| Compound | Symmetry | System | Theory | Remark | Top optical phonon [cm-1] | lab value |
|---|---|---|---|---|---|---|
| RhPt2Zn | Cmmm | ε_biax = -3% in the (001) plane | r²SCAN | without LO-TO splitting | 250 | - |
| Hf2CrN | Immm | - | PET-OMat-S (machine-learned potential) | without LO-TO splitting | 768 | - |
| Sn3Ge8Pb | P3m1 | ε_biax = -1.5% in the (11-20) plane | r²SCAN | without LO-TO splitting | 273 | - |
| ordered Ge0.25Si0.75 | Cm | - | PBEsol | without LO-TO splitting | 493 | Ge0.25Si0.75 (diamond-type random alloy, Fd-3m): highest zone-centre phonon 502 cm⁻¹ (film, 300 K, Raman scattering) |
| Ca6ZrSe8 | Fm-3m | pressurized to 4 GPa | r²SCAN | without LO-TO splitting | 284 | - |
| calcium gallate (CaGa2O4) | Fd-3m | - | PBEsol | without LO-TO splitting | 686 | - |
| Sr3Ga3Ge2SbO14 | P321 | +1.5% biaxial strain in the (0001) plane | PBEsol | without LO-TO splitting | 791 | - |
| CsCa4P2As | P4/mmm | - | PBEsol | without LO-TO splitting | 281 | - |